DFT results

Compound & Symmetry & System & Method & Remark & Result & measured \\
\hline
ordered Sc0.75In0.25N & C2/m, monoclinic & - & PET-OMat-S (machine-learned potential) & - & volume per atom 11.9 Å³ per atom & - \\
TiS & P-6m2, hexagonal & under uniaxial strain of +1% in the [0001] direction & PBEsol & - & volume per atom 14.4 Å³ per atom & unstrained TiS (R-3m): volume 14.86 Å³/atom (diffraction) \\
IrLaSi3 & I4mm, tetragonal & - & PBE & - & ΔHf -0.85 eV atom⁻¹ & - \\
rock-salt HgS & - & - & PBE+SOC & - & calculated VBM–CBM gap 0.00 eV & HgS (α (trigonal)): band gap 2.0 eV \\
ScMgS2I & I-4m2, tetragonal & -1.5% biaxial strain parallel to (001) & BLYP & - & volume per atom 28.0 Å³ per atom & - \\
cubic GeTe & Fm-3m & - & MACE-MPA-0 (machine-learned potential) & - & volume per atom 27.1 Å³ per atom & volume 27.16 Å³/atom (diffraction) \\
rock-salt LiCl & Fm-3m, cubic & +1.6% biaxial strain parallel to (110) & rSCAN & - & volume per atom 17.1 Å³ per atom & unstrained LiCl (Fm-3m): volume 17.00 Å³/atom (diffraction) \\
ZrMgLi2O4 & I-4m2, tetragonal & under uniaxial strain of -0.8% in the [001] direction & optB86b-vdW & - & volume per atom 9.9 Å³ per atom & - \\
SnSi2 & Fm-3m & - & PBEsol & doubtful: it includes the strain energy of another functional's geometry & ΔHf 0.70 eV atom⁻¹ & - \\
Pb2SnTiO6 & P4/mmm & at 4 GPa & PBE & doubtful & electron effective mass 0.69 m_e & - \\
RuSi & P63/mmc & - & PBE & - & volume per atom 14.3 Å³ per atom & - \\
GeO2 & P6422, hexagonal & keeping the TiO2 lattice & r²SCANh & - & calculated minimum vertical band gap 3.074 eV & unstrained GeO2 (rutile, P42/mnm): band gap 4.68 eV (10 K, optical absorption) \\